First-principles data

| crystal | symmetry | system | method | remark | result | measured |
|---|---|---|---|---|---|---|
| 15R-carborundum | R3m, no. 160 | B_{C} (site 1 of 5), on 1 of 20 sublattice sites | GGA-PBEsol | doubtful | substitution energy 2.10 eV | - |
| monoclinic SnGeSi₁₀ | Pm, no. 6 | - | optB88-vdW | doubtful: the gap is so narrow that the bands may be inverted | hole effective mass mh* harmonically averaged over directions 0.208 m_e | - |
| zinc gallium sulfide | - | (101) thin film, approximately 9 Å thick, indexed in the ordered unit cell, with O on the outermost S sites | HSE06@PBE | - | electron affinity 3.80 eV | - |
| trigonal InAlPSb | P3m1, no. 156 | - | PBE+D3(BJ) | - | theoretical band gap 0.00 eV | - |
| tetragonal BaTiO3 | P4mm | neutral Ba vacancy, 40-atom cell | GGA-PBE | - | avg. 1NN radial relaxation around the defect (+ outward, − inward) 0.046 Å; maximum change in position of a host atom 0.073 Å | - |
| tetragonal Mg₂CdZnO₄(110) surface | P4mm, no. 99 | 4.4 Å thick | GGA-PBE | - | VBM depth below vacuum 5.11 eV | - |
| trigonal Si₂CGe | P3m1, no. 156 | As_{C}, on 1 of 9 sublattice sites | rVV10 | - | DOS near EF (about ±0.4 eV) 0.222 states/eV per atom | - |
| trigonal Ga₂CO | P3m1, no. 156 | - | r²SCAN | - | DOS near EF (about ±0.2 eV) 0.111 states/eV per atom | - |
| monoclinic NiFe | C2, no. 5 | Co_{Fe} (site 2 of 3), with 8.33% cobalt | GGA-PBEsol | - | lattice parameter a 4.293 Å; b lattice parameter 7.488 Å; c-axis lattice parameter 4.293 Å; mean distance between the dopant and its 12 nearest neighbours 2.471 Å; relative change in mean atomic volume -0.299 % | - |
| monoclinic ZrSSe | C2/m, no. 12 | 2D sheet, thickness of 2 layers | HSE06@PBE | - | electron affinity 4.85 eV | - |
| tetragonal double perovskite Sr₂GaSbO₆ | - | neutral Vac_{O} (4-fold site), cell size N_atoms = 40 | HSE06@PBE | - | theoretical widest band gap in the vicinity of the Fermi level 2.416 eV; theoretical electronic gap between occupied and empty levels 2.416 eV | undoped Sr2GaSbO6 (I4/m): band gap = 3.52 eV (powder, 295 K, diffuse reflectance) |
| monoclinic ordered Si₀.₅Ge₀.₅ | Cm, no. 8 | neutral Vac_{Si} (site 6 of 6), cell size N_atoms = 36 | LDA | - | avg. 1NN radial relaxation around the defect (+ outward, − inward) -0.270 Å; maximum change in position of a host atom 0.387 Å | - |
| tetragonal NaLiPtH₄ | I4̄m2, no. 119 | - | GGA-PBEsol | - | average ε∞ 4.014; long-wavelength index of refraction (isotropic average) 2.003; Δn (ne − no) -0.037 | - |
| M'-type yttrium orthotantalate(010) surface | - | 16.6 Å thick | GGA-PBE | - | electron affinity 3.43 eV | - |
| tetragonal ordered Hf₂.₅Zr₀.₅N₄ | I4̄, no. 82 | - | GGA-PBE | - | ΔE_mix vs. I4̄3d Hf₃N₄ and I4̄3d Zr₃N₄ 0.228 meV per atom | - |
| trigonal Sc₂Ge₂S₅ | P3̄m1, no. 164 | Br_{S} (next to 3 Ge and 3 Sc), on 1 of 20 sublattice sites | rev-vdW-DF2 | - | substitution energy 1.15 eV | - |
| hexagonal WVS₄ | P6̄m2, no. 187 | - | LDA | - | DOS near EF (about ±0.4 eV) 0.368 states/eV per atom; spin polarization ratio near the Fermi energy -6.92 %; maximum local spin moment 0.503 Bohr magnetons | - |
| hexagonal MgYGa(101̄0) surface | P6̄2m, no. 189 | 12.3 Å thick | LDA | - | DOS near EF (about ±0.2 eV) 0.697 states/eV per atom | - |
| pseudobrookite-type magnesium dititanate(001) surface | - | 10.1 Å thick | r2SCAN+rVV10 | doubtful: it includes the strain energy of another functional's geometry | surface energy σ 1.57 J/m^2 | - |
| Ir2NiSi6 | Immm | (100) surface, 7.8 Å film | LDA | - | work function φ 5.13 eV | - |
| TiO2(B) | C2/m | - | GGA-PBE | - | theoretical minimum vertical band gap 2.978 eV | TiO2 (anatase, I41/amd): smallest direct gap = 3.5 eV |
| ScIn₃ | - | (111) thin film, approximately 13 Å thick, with Al on the outermost In sites | GGA-PBE | - | DOS near EF (about ±0.2 eV) 0.509 states/eV per atom | - |
| orthorhombic Pt₃CuAl₈ | Cmmm, no. 65 | Pb_{Al} (next to 4 Pt), on 1 of 16 sublattice sites | GGA-PBE | doubtful: it includes the strain energy of another functional's geometry | substitution energy 2.21 eV | - |
| trigonal Sc₂Ge₂Te₅ | P3̄m1, no. 164 | neutral Geᵢ, cell size N_atoms = 36 | HSEsol | doubtful: the step to a band edge, which was taken from another method's bands, may not hold here | theoretical widest band gap in the vicinity of the Fermi level 0.252 eV; theoretical electronic gap between occupied and empty levels 0.000 eV | - |
| hcp yttrium(0001) surface | P6₃/mmc, no. 194 | 16.7 Å thick | GGA-PBEsol | - | theoretical band gap 0.00 eV | bulk Y (α, P63/mmc): band gap = 0 eV (a metal, no gap) |
| tetragonal ZrTaC₂ | P4/mmm, no. 123 | - | PW91 | doubtful: it includes the strain energy of another functional's geometry | E_f -0.81 eV/atom | - |
| β-tantalum heminitride | - | - | r²SCAN | - | C33 502.5 GPa; C44 172.4 GPa; isotropic Poisson ratio (VRH) 0.277; longitudinal sound velocity vl (polycrystalline) 5.732 km/s; aggregate shear-wave velocity VS 3.184 km/s; Debye temperature from elastic constants 445.2 K | Ta2N (phase not stated): Debye temperature = 231 K |
| monoclinic silicon(IV) selenide | C2/c, no. 15 | Fe_{Si}, on 1 of 12 sublattice sites | LDA | - | total spin magnetic moment of the cell 4 Bohr magnetons; maximum local spin moment 3.086 Bohr magnetons | - |
| trigonal Cd₂ZnSTe₂ | P3m1, no. 156 | neutral Te_{Cd} (next to 3 S and 1 Te), cell size N_atoms = 24 | HSE06@PBE | - | theoretical widest band gap in the vicinity of the Fermi level 1.065 eV; theoretical electronic gap between occupied and empty levels 1.065 eV | - |
| ZrRuN2 | R-3m | - | HSE03 | - | theoretical band gap 1.43 eV | - |
| B3 zinc monoxide(110) surface | - | 8.1 Å thick | MACE-MPA-0 (machine-learned potential) | - | surface energy σ 0.95 J/m^2 | - |
| rutile-type zirconium(IV) oxide(001) surface | - | 6.5 Å thick | GGA-PBEsol | - | surface energy σ 1.52 J/m^2 | ZrO2 (monoclinic, P21/c): mean surface energy = 1.9 J/m² (surface enthalpy, derived from calorimetric data) |